First-principles data

crystal & symmetry & system & method & work function [eV] & experimental value \\
\hline
Y2C electride & R-3m & (11-20) surface, 10.7 Å film & DFT (LDA) & 2.9 & Y2C (R-3m): work function = 2.9 eV (polycrystal, photoelectron spectroscopy) \\